First-principles data

LuIn3Cl6 (R3) by PBE -> volume 34.6 Å³/atom
VMo2S4 (C2/m) by PBE -> volume 16.2 Å³/atom [experimental value: volume 16.03 Å³/atom (diffraction)]
β-B2O3 (Cmc21) by r2SCAN+U -> volume 7.5 Å³/atom [experimental value: B2O3 (P3121): volume 9.05 Å³/atom (diffraction)]
YCdSbTe (P3m1) by PBE -> volume 33.1 Å³/atom
KCaBi (P-62m) by r2SCAN+rVV10 -> volume 36.8 Å³/atom
AlPO4 (C2/m), no spin by r2SCAN -> volume 23.8 Å³/atom [experimental value: AlPO4 (P3121): volume 12.89 Å³/atom (diffraction)]
K2PdBi2 (Cmcm) by PBE -> volume 35.6 Å³/atom
TlAlCrF7 (Pc) by r2SCAN+rVV10 -> volume 12.7 Å³/atom
Cs2PtSb2 (Cmcm) by HSEsol -> volume 38.1 Å³/atom
Au2In3Sb (Pn-3m) by r2SCAN -> volume 24.5 Å³/atom
Cu2NiO3 (C2/m) by r2SCAN -> volume 9.7 Å³/atom
Sr2CrF6 (Immm) by r2SCAN+U -> volume 14.7 Å³/atom